Q: What does BEEF-vdW give for MnSn2 (#140)?
A: The volume is 21.1 Å³ per atom.
As measured, MnSn2 (I4/mcm) has a volume of 20.13 Å³/atom (diffraction).

Task: estimate the r²SCAN result for Ca(OH)2 (P-3m1).
Answer: bulk modulus 38 GPa
As measured, Ca(OH)2 (P-3m1) has a bulk modulus of 37.8 GPa (powder, static compression).

Q: What does RPBE give for tetragonal Na3PS4 (P-421c) (remark: the highest of several in any direction)?
A: The LO phonon at Γ is 535 cm⁻¹.

Q: What does OFR2 give for TiBe12 (I4/mmm)?
A: The formation energy is -0.15 eV per atom.

Task: estimate the B3LYP result for delafossite LaCuO2 (R-3m).
Answer: calculated least direct gap 4.50 eV

Task: estimate the BLYP result for TlCr5Se8 (#12).
Answer: formation energy -0.56 eV per atom

Task: estimate the vdW-DF-cx result for scheelite-type CaMoO4 (I41/a).
Answer: bulk modulus 81 GPa
In experiments on it, the bulk modulus is 81 GPa (powellite, single crystal, 298 K, adiabatic).

Q: What does r2SCANh give for cryolite-type K3YF6 (#14)?
A: The calculated least direct gap is 8.53 eV.

Q: What does r²SCAN give for lacunar spinel AlV4S8 (#216)?
A: The volume is 17.6 Å³ per atom.

Task: estimate the MS2 result for α-B6O.
Answer: formation energy -0.73 eV per atom

Q: What does HSE give for ZnSeO3 (#61)?
A: The calculated least direct gap is 5.75 eV.

Q: What does r²SCAN give for OsGe2 (#12)?
A: The formation energy is -0.06 eV per atom.

Task: estimate the PBE0 result for Cs2CdSn3Se8 (P212121).
Answer: calculated band gap 3.00 eV
In experiments on it, the band gap is 2.16 eV (orthorhombic).

Task: estimate the GGA-PBE result for L21 Co2MnSi.
Answer: volume 11.1 Å³ per atom
Experimentally, it has a volume of 11.09 Å³/atom (diffraction).

Task: estimate the r2SCAN with spin-orbit coupling, by independent particles and with the shift to HSE06's gap, at 589 nm result for sillenite-type Bi12GeO20 (at the r2SCAN geometry).
Answer: refractive index 2.49 and birefringence 0.000
Experimentally, it has a refractive index of 2.548 (single crystal, at 632.8 nm).

Q: What does r²SCAN give for Na2SO3 (P-3)?
A: The volume is 12.9 Å³ per atom.
Experiment gives it a volume of 13.10 Å³/atom (diffraction).

Task: estimate the PBE0 result for CrF3 (#167).
Answer: volume 12.4 Å³ per atom

Task: estimate the HSE result for LuNi (#62).
Answer: lattice constant a 6.653 Å, lattice constant b 4.325 Å and lattice constant c 5.184 Å

Q: What does HSE give for orthorhombic FeTe2 (at the r2SCAN geometry)?
A: The calculated band gap is 1.09 eV.
When it is measured, the band gap is 0.92 eV (thermal gap).

Q: What does r2SCAN+rVV10 give for BiMnO3 (#15)?
A: The lattice constant a is 9.539 Å, the lattice constant b is 5.493 Å, the lattice constant c is 9.644 Å and the cell angle β is 108.01 degrees.
Experiment gives it a = 9.552, b = 5.627, c = 9.878 Å (single crystal, 300 K, single-crystal X-ray diffraction, on the paper's own axes).

Q: What does rev-vdW-DF2 give for rutile FeF2 (#136) (remark: in its own antiferromagnetic order)?
A: The magnetic moment is 0.00 μB per atom.
Measurements on FeF2 (amorphous) find a saturation moment per atom of 1.3 μB (film, approximate; saturated at high field, below 21 K, magnetization).

Q: What does PBE0 give for BaCuB2O5 (C2)?
A: The calculated least direct gap is 5.05 eV.

Q: What does rVV10 give for ferroselite (FeSe2)?
A: The isotropic shear modulus is 83.6 GPa, the isotropic Young's modulus is 200 GPa, the isotropic Poisson's ratio is 0.197, the elastic constant C11 is 200 GPa, the elastic constant C12 is 40.8 GPa and the elastic constant C13 is 76.7 GPa.

Q: What does vdW-DF3-opt2 give for CaB3O3(OH)5·4H2O (P21/c) (remark: it relaxed far from the starting structure)?
A: The isotropic shear modulus is 16.7 GPa, the isotropic Young's modulus is 43.4 GPa, the isotropic Poisson's ratio is 0.298, the elastic constant C11 is 66.2 GPa, the elastic constant C12 is 21.7 GPa and the elastic constant C13 is 21.2 GPa.

Q: What does MS2 give for chalcopyrite AgFeSe2 (#122)?
A: The lattice constant a is 5.875 Å and the lattice constant c is 10.885 Å.

Task: estimate the HSE06+D3 result for CsNO3 (P31).
Answer: calculated band gap 5.58 eV

Q: What does HSE give for double perovskite Ba2MgWO6 (#225)?
A: The static dielectric constant is 22.5.
When Ba2MgWO6 (Fm-3m) is measured, the static permittivity is 19 (complex perovskite, at microwave frequency).

Task: estimate the GGA-PBE result for body-centered cubic Mo.
Answer: volume 15.8 Å³ per atom
Experiment gives it a volume of 15.57 Å³/atom (diffraction).

Q: What does HSE06 with spin-orbit coupling give for Ba3ThSe7 (#44) (lattice parameters and atomic positions from r2SCAN+rVV10)?
A: The calculated least direct gap is 1.73 eV.

Q: What does optB88-vdW give for rock-salt HfN?
A: The lattice constant a is 4.542 Å.
Measurements on it find a = 4.526 Å (cubic).

Task: estimate the HSEsol result for Li2EuGeS4 (#121) (remark: in its own antiferromagnetic order).
Answer: magnetic moment 0.00 μB per atom

Q: What does revPBE give for ZrTe3O8 (#206)?
A: The electronic permittivity is 4.36.